## K3TeH (Pm-3m, no. 221)
DFT (PBEsol) results
remark: without LO-TO splitting
highest-frequency Γ mode without LO–TO splitting: 683 cm-1

## Zr2Pt2GaSb (I-42d, no. 122), uniaxial [110] strain of +2.4%, laterally clamped
DFT (PBEsol) results
remark: without LO-TO splitting
highest-frequency Γ mode without LO–TO splitting: 225 cm-1

## beta-zirconium(IV) molybdate, uniaxial [010] strain of -2.4%, laterally clamped
r2SCAN meta-GGA results
remark: without LO-TO splitting
highest-frequency Γ mode without LO–TO splitting: 1025 cm-1

## BaCaNi (P2_1/m, no. 11)
HISS results
remark: without LO-TO splitting
highest-frequency Γ mode without LO–TO splitting: 178 cm-1

## Na2SrPbCl6 (R3, no. 146), +3.38% shear deformation between [11-20] and [1-100]
DFT (PBEsol) results
remark: without LO-TO splitting
highest-frequency Γ mode without LO–TO splitting: 221 cm-1

## Pd2Al (I4/mmm)
r2SCAN meta-GGA results
remark: without LO-TO splitting
highest-frequency Γ mode without LO–TO splitting: 317 cm-1

## Ti5VNiPd (Pmm2, no. 25), +3% isotropic strain within the (100) plane
PET-OMat-S (machine-learned potential) results
remark: without LO-TO splitting
highest-frequency Γ mode without LO–TO splitting: 309 cm-1

## Sc3RhZn2 (P4/mmm, no. 123), with the lattice vectors of Y3RhZn2
r2SCAN meta-GGA results
remark: without LO-TO splitting
highest-frequency Γ mode without LO–TO splitting: 215 cm-1

## CsAlC2O6 (R-3, no. 148)
PET-OMat-S (machine-learned potential) results
remark: without LO-TO splitting
highest-frequency Γ mode without LO–TO splitting: 1404 cm-1

## ZnLa2VO6 (R-3)
HSE06 hybrid DFT results
remark: without LO-TO splitting
highest-frequency Γ mode without LO–TO splitting: 736 cm-1

## HfRhCuSn (F-43m, no. 216)
DFT (PBEsol) results
remark: without LO-TO splitting
highest-frequency Γ mode without LO–TO splitting: 166 cm-1

## zinc-blende SiGe (F-43m), +1.5% uniaxial strain along [110]
r2SCAN meta-GGA results
remark: without LO-TO splitting
highest-frequency Γ mode without LO–TO splitting: 414 cm-1
measured: Si0.5Ge0.5 (diamond-type random alloy, Fd-3m): highest zone-centre phonon 490 cm⁻¹ (film, 300 K, Raman scattering)

## Rb2PdF5 (P4/mmm, no. 123)
r2SCAN meta-GGA results
remark: without LO-TO splitting
highest-frequency Γ mode without LO–TO splitting: 537 cm-1

## RbNiH (Cmcm, no. 63)
DFT (PBEsol) results
remark: without LO-TO splitting
highest-frequency Γ mode without LO–TO splitting: 1505 cm-1

## AlGa2PAs2 (I-4m2, no. 119)
DFT (PBEsol) results
remark: without LO-TO splitting
highest-frequency Γ mode without LO–TO splitting: 387 cm-1

## Rh5Sn (Cmmm)
PET-OMAD-S (machine-learned potential) results
remark: without LO-TO splitting
highest-frequency Γ mode without LO–TO splitting: 224 cm-1

## Ta2WTi3 (Amm2)
EAM (force field) results
remark: without LO-TO splitting
highest-frequency Γ mode without LO–TO splitting: 302 cm-1

## dimagnesium silicate (Mg2SiO4) (Fd-3m, no. 227)
DFT (PBEsol) results
remark: without LO-TO splitting
highest-frequency Γ mode without LO–TO splitting: 810 cm-1
measured: highest zone-centre phonon 837 cm⁻¹ (spinel, powder, micro-Raman)

## SnC2N2Te2 (P-1)
r2SCAN+rVV10 results
remark: without LO-TO splitting
highest-frequency Γ mode without LO–TO splitting: 2138 cm-1

## ordered PbSe0.8Te0.2 (R3m, no. 160), with the lattice vectors of Hg5Se4Te
r2SCAN meta-GGA results
remark: without LO-TO splitting
highest-frequency Γ mode without LO–TO splitting: 187 cm-1

## AgGaI4 (I-4, no. 82), at p = 3 GPa
DFT (PBEsol) results
remark: without LO-TO splitting
highest-frequency Γ mode without LO–TO splitting: 224 cm-1

## cubic BaFeO3, +2.4% isotropic strain within the (111) plane
DFT (PBEsol) results
remark: without LO-TO splitting
highest-frequency Γ mode without LO–TO splitting: 434 cm-1

## Ca2AuCuP2 (P-6m2, no. 187), -0.5% isotropic strain within the (10-10) plane
HSE06 hybrid DFT results
remark: without LO-TO splitting
highest-frequency Γ mode without LO–TO splitting: 292 cm-1

## ordered Ga0.4Al0.6Sb (Imm2, no. 44)
r2SCAN meta-GGA results
remark: without LO-TO splitting
highest-frequency Γ mode without LO–TO splitting: 324 cm-1